First-principles data

Zr₂N₂IBr (Ama2); r²SCAN+rVV10; net moment: 0.0 μB/atom
LiSrFe₄Si₄ (P4/mmm); r2SCAN meta-GGA; density: 4.61 g/cm³; cohesive energy: 4.22 eV/atom; states at Fermi level: 0.325 per eV per atom
TlReO₄ (Cmc2₁); r2SCAN meta-GGA; net moment: 0.0 μB/atom
ThMn₂Ga₃ (P6/mmm); r2SCAN meta-GGA; energy above competing phases: 46 meV/atom; states at Fermi level: 0.53 per eV per atom
LiNi₂CrO₄ (P2/m); r²SCAN+U; hole mass in the lightest direction: 0.86 mₑ; hole mass in the heaviest direction: 3.40 mₑ; holes' distance to the next band at their edge: 0.71 eV
Sc₂OCl₂ (R3̄m); r²SCAN+rVV10; least plasma energy over polarisations: 0.02 eV; share of sunlight that a flat surface absorbs: 80 %; plasmonic quality −ε1/ε2 at 633 nm: 0.00; reflectance at 633 nm: 22 %
LiBiTe₂ (R3̄m); r²SCAN+D4; density: 6.65 g/cm³; energy above competing phases: 10 meV/atom
MgAuGa (P6̄2m); r2SCAN meta-GGA; volume: 18 Å³/atom; vs measured: volume 17.62 Å³/atom (296 K, diffraction)
Th₂GeN₂Te₂ (R3̄m); r2SCAN meta-GGA; electronic permittivity: 12.67
K₂PdBr₄ (P4/mmm); r2SCAN meta-GGA; volume: 34 Å³/atom; vs measured: volume 33.79 Å³/atom (diffraction)
MgNi2Sb (Fm-3m); r2SCAN meta-GGA; root-mean-square Fermi velocity: 6.81 10⁵ m/s
Li₂HfAs₂ (P3̄m1); HSE06 with spin-orbit coupling; calculated band gap: 0.0 eV
ε-VO(PO₄) (Cc); r2SCAN meta-GGA; net moment: 0.0 μB/atom
LiHoIn₂ (Cmcm); r2SCAN meta-GGA; phonon-limited resistivity at 300 K along the best direction in r2SCAN: 22.67 μΩ cm; ratio of the highest to the lowest resistivity by direction in r2SCAN: 1.66; phonon-limited resistivity at 77 K by Ziman's formula: 5.56 μΩ cm; rise of the phonon-limited resistivity with temperature at 300 K in r2SCAN: 0.351 % per K; Drude lifetime of the electrons at 300 K in r2SCAN: 10.9 fs; plasma energy in r2SCAN: 3.97 eV
RhTe₂ (C2/m); PET-OMAD, quasi-harmonic to first order (on a structure that the potential relaxed and DFT didn't); mean linear thermal expansion at 300 K by a learned potential: 11.6 10⁻⁶/K; mean linear thermal expansion from 300 to 1000 K by a learned potential: 11.9 10⁻⁶/K; mean Grüneisen parameter at 300 K by a learned potential: 1.66
MoO2F2 (R3); r2SCAN meta-GGA; electronic permittivity by r2SCAN: 2.78
Li2LaSn (Fm-3m); r2SCAN meta-GGA; phonon-limited resistivity at 300 K along the best direction in r2SCAN: 31.63 μΩ cm; ratio of the highest to the lowest resistivity by direction in r2SCAN: 1; phonon-limited resistivity at 77 K by Ziman's formula in r2SCAN: 6.02 μΩ cm; rise of the phonon-limited resistivity with temperature at 300 K in r2SCAN: 0.36 % per K; Drude lifetime of the electrons at 300 K in r2SCAN: 9.3 fs; plasma energy in r2SCAN: 4.08 eV
HfMo₂O₈ (I4̄m2); r²SCAN, of the electrons alone, at long wavelengths; refractive index: 2.009; birefringence: 0.161
ThRh3B2 (P6/mmm); r2SCAN meta-GGA; density: 11.42 g/cm³; cohesive energy: 6.53 eV/atom; states at Fermi level: 0.32 per eV per atom
SrLaBr5 (P63/m); DD-r²SCANH with spin-orbit coupling; calculated band gap: 5.8 eV
TbNi₂CuSi₆ (P4/nmm), element: Ni; r²SCAN, with a core hole; mean Ni 2p3/2 binding energy with a core hole: 854.36 eV; range of the Ni 2p3/2 binding energies over the sites: 0.27 eV
BiGaO₃ (Cm); DFT (PBEsol); energy of formation: -1.6 eV/atom
AlGeSe₃ (P3̄1m), temperature: 300; Boltzmann equation in PET-MAD, on a structure that the potential relaxed and DFT didn't; mean lattice thermal conductivity at 300 K by the Boltzmann equation in a learned potential: 5.74 W/(m K); mean lattice thermal conductivity with one isotope of each element at 300 K by the Boltzmann equation in a learned potential: 5.83 W/(m K); mean width of the phonons, as a share of their frequency, at 300 K by the Boltzmann equation in a learned potential: 2.4 %; share of the lattice thermal conductivity that is tunnelling between modes at 300 K by the Boltzmann equation in a learned potential: 3 %; share of the heat-carrying phonons' scattering that is by four-phonon collisions at 300 K by the Boltzmann equation in a learned potential: 3 %; free path beyond which half of the heat is carried at 300 K by the Boltzmann equation in a learned potential: 61.9 nm
orthorhombic SiP; r²SCAN+rVV10; net moment: 0.0 μB/atom